Task: estimate the PBE+D3(BJ) result for NbW$_{3}$S$_{4}$Se$_{4}$ (R3m).
Answer: volume 19 Å³ per atom

Q: What does GGA-PBEsol give for MgZnSn$_{2}$O$_{6}$ (R3)?
A: The volume is 11 Å³ per atom.

Q: What does GGA-PBEsol give for face-centered cubic Th?
A: The volume is 30 Å³ per atom.
Experimentally, it has a volume of 32.86 Å³/atom (diffraction).

Task: estimate the GGA-PBEsol result for Hg$_{3}$Mg$_{3}$SeS$_{5}$ (P31m).
Answer: volume 25 Å³ per atom

Q: What does PET-OMat-S+D3(BJ) (machine-learned potential) give for ordered MoS$_{1.5}$Se$_{0.5}$ (C2/m)?
A: The volume is 18 Å³ per atom.

Q: What does CHGNet 0.3.0 (machine-learned potential) give for ordered Mg$_{0.5}$Cd$_{0.5}$Te (R3m)?
A: The volume is 35 Å³ per atom.

Task: estimate the GGA-PBEsol result for SrZrO3 (Imma).
Answer: volume 14 Å³ per atom
In the lab, SrZrO3 (Pnma) shows a volume of 13.79 Å³/atom (diffraction).

Q: What does LDA give for Si$_{4}$Ge$_{3}$C (P$\bar{4}$3m)?
A: The volume is 17 Å³ per atom.

Task: estimate the GGA-PBEsol result for ε-Ag3Sn (Pmmn).
Answer: volume 18 Å³ per atom
As measured, Ag3Sn (Pmmn) has a volume of 18.49 Å³/atom (diffraction).

Task: estimate the r²SCAN result for Co$_{3}$NiSi$_{2}$ (Pm).
Answer: volume 10 Å³ per atom

Task: estimate the r2SCAN+D4 result for ordered Ga$_{1.5}$Al$_{0.5}$O$_{3}$ (Cm).
Answer: volume 10 Å³ per atom

Task: estimate the GGA-PBE result for Pb$_{2}$SnS$_{2}$Se (Cm).
Answer: volume 27 Å³ per atom

Q: What does PET-OMat-S (machine-learned potential) give for ordered In$_{0.5}$Ga$_{0.5}$P (P3m1)?
A: The volume is 24 Å³ per atom.

Task: estimate the PBE+D3(BJ) result for InSbSe$_{3}$ (R3m).
Answer: volume 26 Å³ per atom

Q: What does r²SCAN give for YPaO$_{4}$ (I4$_{1}$/amd)?
A: The volume is 13 Å³ per atom.

Task: estimate the GGA-PBEsol result for SrCu2Sb2 (P4/nmm).
Answer: volume 22 Å³ per atom

Task: estimate the r²SCAN result for NiCuSb2 (P-3m1).
Answer: volume 18 Å³ per atom
In experiments on it, the volume is 18.26 Å³/atom (diffraction).

Q: What does GGA-PBE give for ordered FeSe$_{0.5}$Te$_{0.5}$ (P$\bar{6}$m2)?
A: The volume is 18 Å³ per atom.

Task: estimate the GGA-PBE result for YScAlN$_{3}$ (Imm2).
Answer: volume 12 Å³ per atom

Q: What does EAM (force field) give for D03 Fe$_{3}$Ni?
A: The volume is 11 Å³ per atom.

Task: estimate the GGA-PBE result for GaScO3 (C2/m).
Answer: volume 12 Å³ per atom

Task: estimate the r²SCAN result for TaNb4VN6 (P-6).
Answer: volume 11 Å³ per atom

Task: estimate the PET-MAD-S 1.6 (machine-learned potential) result for ZrO$_{2}$ (P4$_{2}$/nmc).
Answer: volume 11 Å³ per atom
Experimentally, it has a volume of 11.13 Å³/atom (diffraction).

Task: estimate the LDA result for TiSSe (P3m1).
Answer: volume 19 Å³ per atom